With PET-OMat-S (machine-learned potential), we obtain for Sn7Ge3PbSi (P3m1) (under 1.5 GPa pressure) a cell volume per atom of 31 Å³ per atom.

Experimentally, Ca2NH (Fd-3m) has a volume of 16.28 Å³/atom (293 K, diffraction). Calculations on dicalcium nitride hydride (Ca2NH) (R3m) with PET-MAD-S 1.6+D3(BJ) (machine-learned potential) yield a cell volume per atom of 16 Å³ per atom.

Calculations on Cs2NiO2 (I4/mmm) with r²SCAN+rVV10 yield a cell volume per atom of 25 Å³ per atom.

Calculations on Al3Ga2P5 (I-4m2) (under 3 GPa pressure) with HSE06 hybrid DFT yield a cell volume per atom of 20 Å³ per atom.

Calculations on Ga2ZnPdLa (F222) with r²SCAN+SOC yield a cell volume per atom of 20 Å³ per atom.

Calculations on AgKCsSb (P21/m) with vdW-DF-cx yield a cell volume per atom of 37 Å³ per atom.

Calculations on titanium trialuminide (TiAl3) (Pm-3m) (under 12 GPa pressure) with MACE-MPA-0 (machine-learned potential) yield a cell volume per atom of 14 Å³ per atom.

Calculations on MgCaPH (R-3m) ((11-20) biaxial strain, ε = +2%) with HSE06 hybrid DFT yield a cell volume per atom of 19 Å³ per atom.

Calculations on PtY2P (Amm2) with BEEF-vdW yield a cell volume per atom of 22 Å³ per atom.

Calculations on GaPt2Zr (P63/mmc) with HSE06 hybrid DFT yield a cell volume per atom of 17 Å³ per atom.

As measured, InSb (F-43m) has a volume of 34.12 Å³/atom (diffraction). With DFT (PBEsol), we obtain for InSb (I4/m) a cell volume per atom of 27 Å³ per atom.

Calculations on Ag2SiSe3 (P21/c) ([010] axis strained uniaxially by -1.2%) with r2SCAN meta-GGA yield a cell volume per atom of 24 Å³ per atom.

Calculations on Sr4GeTe5 (I4/mmm) with r²SCAN+SOC yield a cell volume per atom of 36 Å³ per atom.

With SOGGA, we obtain for SnInZnMg (P3m1) a cell volume per atom of 23 Å³ per atom.

Calculations on AlAcLi2Te3S (Cm) with DFT (PBEsol) yield a cell volume per atom of 26 Å³ per atom.

Calculations on Bi3Cs3Te2SSe3 (Cm) with r2SCAN meta-GGA yield a cell volume per atom of 36 Å³ per atom.

With r2SCAN meta-GGA, we obtain for Si3C (R3m) (under 2.5 GPa pressure) (remark: doubtful: the k-mesh, or the interpolation on it, may be too coarse) a cell volume per atom of 14 Å³ per atom.

Calculations on RhPdAs (F-43m) with vdW-DF3-opt1 yield a cell volume per atom of 16 Å³ per atom.

In the lab, MgNaSb (P4/nmm) shows a volume of 27.57 Å³/atom (diffraction). With WC, we obtain for MgNaSb (F-43m) a cell volume per atom of 28 Å³ per atom.

With r2SCAN meta-GGA, we obtain for AgPt2B (Cmmm) a cell volume per atom of 15 Å³ per atom.

With r2SCAN meta-GGA, we obtain for As2O2Se (I4/mmm) a cell volume per atom of 14 Å³ per atom.

With DFT (PBEsol), we obtain for GaAlTe3 (Cc) a cell volume per atom of 31 Å³ per atom.

Experimentally, SrI2 (Pbca) has a volume of 41.45 Å³/atom (diffraction). With DFT-LDA, we obtain for strontium diiodide (SrI2) (R-3m) a cell volume per atom of 42 Å³ per atom.

With PET-OMAD-S (machine-learned potential), we obtain for lithium niobate-type zinc metagermanate ([11-20] axis strained uniaxially by +1%) a cell volume per atom of 10 Å³ per atom.